Fe3Ir (Fm-3m) was studied in r2SCAN meta-GGA, where its compression modulus equals 222 GPa.

Within HSE06 hybrid DFT, In2Ga4O9 (P-3c1) is found to have a computed smallest direct band-gap energy Eg,dir of 3.75 eV and a computed band-gap energy (incl. SOC) of 3.68 eV.

Li2CdSiSe4 (Pmn21) was studied in HSE06+D3, where its average volume per atom equals 22.6 Å3/atom.

K2VSeO5F (P21/c) was studied in r2SCAN meta-GGA, where its net magnetic moment μ equals 0.00 Bohr magnetons per atom.

YCuO3 (Pbcm) was studied in r2SCAN+U, where its computed bandgap energy equals 1.28 eV.

Within r2SCAN+rVV10, a (001) slab of Hg2Cd2Te3Se (Pmm2) is found to have a γ_surf of 0.24 J m-2.

A (110) slab of Cu2Al (I4/mmm) (slab: large) was studied in r2SCAN meta-GGA, where its chlorine adsorption energy calculated with the r²SCAN functional equals -1.02 eV.

Within r2SCAN meta-GGA, Sc2Fe2RuAl (Cmcm) is found to have an average vacancy-set energy of 2.29 eV.

Within r2SCAN meta-GGA, a neutral O vacancy in GdBiO3 (R-3) (O-rich) is found to have an E_form of 4.50 eV.

Within HSE06 hybrid DFT, ordered Ga0.5Al1.5O3 (Imm2) is found to have a computed bandgap energy of 4.44 eV. When Ga0.5Al1.5O3 (alloy, R-3c) is measured, the band gap is 7.88 eV (film, XPS energy-loss onset).

The (201) surface of Ni3CuZn4 (P4/mmm) (no spin) was studied in r2SCAN meta-GGA, where its work function φ equals 4.84 eV.

A (201) slab of Ta2Co5Rh (P4/mmm) was studied in r2SCAN meta-GGA, where its work function φ equals 4.91 eV.